DFT results

Calculations on CsZnTlF4 in Fmm2 with DFT-r2SCAN yield a volume per atom of 18.2 Å³/atom. With DFT-PBEsol, we obtain for Heusler NdCu2In a volume per atom of 18.4 Å³/atom. When it is measured, the volume is 19.10 Å³/atom (diffraction). Calculations on TaNb2Mo3 in Pmma with DFT-r2SCAN yield a volume per atom of 16.7 Å³/atom. Calculations on Zr2TaNb2VN2 in I4mm with SevenNet-l3i5 (machine-learned potential) yield a volume per atom of 15.1 Å³/atom. Calculations on Ca4H3F5 in P-43m with DFT-r2SCAN yield a volume per atom of 13.4 Å³/atom. With PET-OMAD-S (machine-learned potential), we obtain for Ca2AgAu3Si2S8 in P2 a volume per atom of 21.7 Å³/atom. With DFT-r2SCAN, we obtain for CaCuBi in P-62m a volume per atom of 23.6 Å³/atom. With PET-OMAD-S (machine-learned potential), we obtain for Mg2ZnSnSe4 in I-42m a volume per atom of 27.4 Å³/atom. With SCAN+rVV10, we obtain for Sr4SnPbS6 in C2 a volume per atom of 26.8 Å³/atom. With DFT-HSE06, we obtain for La3AlGa4SnO14 in P3 a volume per atom of 13.2 Å³/atom. With PET-OMat-S (machine-learned potential), we obtain for La2YB6 in R-3m a volume per atom of 13.2 Å³/atom. With SevenNet-l3i5 (machine-learned potential), we obtain for VCr3Ru4 in Im-3m a volume per atom of 13.4 Å³/atom. Calculations on Cu3Au5 in Amm2 with DFT-PBEsol yield a volume per atom of 15.0 Å³/atom. With DFT (LDA), we obtain for zinc dioxide in Fm-3m a volume per atom of 9.4 Å³/atom. With optB88-vdW, we obtain for NaO in P-6m2 a volume per atom of 12.7 Å³/atom. Experiment gives NaO (P-62m) a volume of 12.40 Å³/atom (diffraction). With DFT-PBEsol, we obtain for Ba2PbSrO4 in Cmmm a volume per atom of 18.9 Å³/atom.